| crystal | space group | system | theory | remark | result | experiment |
|---|---|---|---|---|---|---|
| double perovskite TaNdSr₂O₆ | - | - | hybrid DFT (HSE06) | 4f levels left out | theoretical min. direct gap 5.44 eV; theoretical band gap with SOC 5.23 eV | - |
| Zn₃LiCsO₄ | Cm, #8 | - | hybrid DFT (HSE06) | - | theoretical min. direct gap 3.52 eV; theoretical band gap with SOC 3.52 eV; theoretical density 5.57 g cm⁻³; energy relative to competing phases 32 meV/atom | - |
| (010)-oriented GaCdCuTe₃ surface | Cm, #8 | - | DFT (r2SCAN) | - | IP 4.95 eV | - |
| Pr₂Te₄O₁₁ | C2/c, #15 | - | hybrid DFT (HSE06) | 4f levels left out | theoretical min. direct gap 4.93 eV | - |
| Ni7SnP2 | I4/mmm | (116) surface | DFT (r2SCAN) | - | ΔE_O* (r2SCAN) -0.06 eV; ΔE_C* (r2SCAN) 2.03 eV; difference in adsorption energies (C minus O) at the r²SCAN level 2.10 eV | - |
| Pd₆TaHf | P6₃/mmc, #194 | - | DFT (r2SCAN) | - | G 92 GPa; E 240 GPa | - |
| Ag₂SrSe₂ | P3̄m1, #164 | - | hybrid DFT (HSE06) | - | theoretical energy band gap 1.50 eV | - |
| Mn₁₂Sc₂Si₇ | P6̄, #174 | - | DFT (r2SCAN) | - | lowest formation energy of an AB + BA antisite defect pair 1.58 eV | - |
| BaTe₂F₁₀ | C2/c, #15 | - | r2SCAN+rVV10 | - | EST (electron) 2.06 eV; electron polaron level below the CBM 4.73 eV | - |
| α-P₄S₇ | - | - | r2SCAN+rVV10 | - | G 6 GPa; E 16 GPa | - |
| Cd₅Mg | P6̄2m, #189 | - | DFT (r2SCAN) | - | bulk modulus B0 50 GPa | - |
| Ba2GeAs2 | P21/c | - | DFT (r2SCAN) | - | theoretical density 5.18 g cm⁻³; energy relative to competing phases -15 meV/atom; cohesion energy 3.83 eV/atom | - |
| CsCu2In9 | P6/mmm | - | r2SCAN+rVV10 | - | E_form -0.09 eV/atom | - |
| CdSmCsSe₃ | Cmcm, #63 | - | r2SCAN+rVV10 | - | theoretical density 5.48 g cm⁻³; energy relative to competing phases -11 meV/atom | density = 5.529 g/cm³ (orthorhombic, 153 K, calculated from X-ray cell) |
| zircon (ZrSiO₄) | - | - | r2SCAN+rVV10, averaged at 300 K | - | ⟨mh*⟩ 2.37 m₀ | - |
| (112̄0)-oriented InPd₂Ce surface | P6₃/mmc, #194 | - | RPBE | on (11−20), next to Ce, In and Pd | DFT-RPBE energy of side-by-side N₂ dissociation products -0.49 eV | - |
| Ag2BeSnTe4 | I-4 | - | the study of doping limits (r2SCAN+rVV10, against HSE06's band edges) | - | p-type doping limit above the VBM -0.12 eV; depth of the n-type pinning level below the bottom of the conduction band 0.37 eV | - |
| (311̄)-oriented Nb₂Ti₂C₃ surface | C2/m, #12 | - | the study of adsorption in HSE06 (starting from r2SCAN's structures) | - | energy of hydrogen adsorption with the Heyd–Scuseria–Ernzerhof (HSE06) functional -0.994 eV | - |
| CdTl₂GeTe₄ | I4̄2m, #121 | - | hybrid DFT (HSE06) | - | theoretical min. direct gap 0.76 eV; theoretical band gap with SOC 0.59 eV | - |
| Tl₂Au₃K₃ | Cmcm, #63 | - | DFT (r2SCAN) | - | magnetization M 0.00 Bohr magnetons per atom | - |
| (132)-oriented Mg₅Te₄S surface | I4̄, #82 | - | r2SCAN+rVV10 | - | surface formation energy 0.51 J/m² | - |
| GaCdCuS₃ | C222₁, #20 | - | HSE06+D3 | - | magnetization M 0.00 Bohr magnetons per atom | - |
| Pd₃Rh₃Zr₂ | Pmmm, #47 | compare: mixture | PBEsol against the same mixture relaxed again | - | E(compound) − E(competing-phase mixture) in PBEsol 38 meV/atom | - |
| Ba2MgMoO6 | Fm-3m | pH: 7 | a Pourbaix diagram (r2SCAN, with tabulated energies of ions and oxides) | - | Gibbs free energy relative to the stable Pourbaix phases at 1.23 V and pH 7 0.24 eV/atom; fraction of non-O, non-H atoms dissolved or released as gas at pH 7 and 1.23 V 100 %; volume of O-bearing solid corrosion products normalized to the volume of material consumed (pH 7, 1.23 V) 0.0 | - |